First-principles data

| Crystal | Space group | System | Method | Remark | Result | lab value |
|---|---|---|---|---|---|---|
| hexagonal CsSrCO$_{3}$F | No. 187 | biaxially strained by -1% in the (11-20) plane | LDA | doubtful | hole eff. mass (directional harmonic avg.) 2.027 m_e | - |
| trigonal In$_{6}$P$_{4}$AsSb | No. 156 | - | MS2 | doubtful: it includes the strain energy of another functional's geometry | formation energy from the elements -0.18 eV/atom | - |
| orthorhombic RuW$_{3}$Ni$_{2}$Co$_{2}$Al$_{8}$ | No. 69 | - | r2SCAN+rVV10 | - | density of states within about 0.4 eV of the Fermi energy 0.603 states/eV per atom | - |
| ZrNi2Si2 | I4/mmm | +2% biaxial strain in the (001) plane | r²SCAN | - | volume 13.8 A^3/atom | unstrained ZrNi2Si2 (I4/mmm): volume 13.61 Å³/atom (diffraction) |
| scheelite-type LuVO$_{4}$ | No. 88 | biaxially strained by -3.6% in the (110) plane | GGA-PBEsol | doubtful | hole eff. mass (directional harmonic avg.) 1.685 m_e | - |
| cubic AgBaCoH$_{6}$ | No. 216 | cell parameters taken from NaBaCoH$_{6}$ | HSE | - | computed energy band gap 4.28 eV | - |
| Ta2SnO6 | C2/c | -3% biaxial strain in the (010) plane | HSE | - | lattice constant a 16.76 angstrom; b-axis lattice constant 4.988 angstrom; c-axis length 5.399 angstrom; theoretical density 8.489 g/cc; average nearest-neighbor distance 1.925 angstrom; shortest bond length from O to its first coordination sphere 1.862 angstrom | - |
| trigonal ordered Sn$_{1.25}$Si$_{0.75}$Pb | No. 156 | biaxially strained by -1.5% in the (11-20) plane | HSE | - | density of states within about 0.4 eV of the Fermi energy 0.119 states/eV per atom | - |
| CsAlS2 | C2/c | - | GW (G0W0@HSE06) | - | computed smallest valence-to-conduction band gap at the same k-point 5.671 eV | - |
| C12H9NOS2 | P21/c | at 2 GPa | HSE06+D3(BJ) | - | volume 9.6 A^3/atom | C12H9NOS2 (P21/c) at ambient pressure: volume 11.04 Å³/atom (100 K, diffraction) |
| Mn4CoAl5 | P4/mmm | - | r²SCAN | - | lattice constant a 2.753 angstrom; c-axis length 17.13 angstrom; theoretical density 5.292 g/cc; average nearest-neighbor distance 2.572 angstrom; shortest bond length from Mn to its first coordination sphere 2.620 angstrom; maximum distance from Mn to its first-shell neighbors 2.753 angstrom | - |
| orthorhombic ordered Ga$_{0.2}$Al$_{0.8}$P$_{0.2}$As$_{0.8}$ | No. 44 | cell parameters taken from InAl$_{4}$PAs$_{4}$ | GGA-PBEsol | - | elastic-constant Debye temperature T$_{D}$ 385.9 K | - |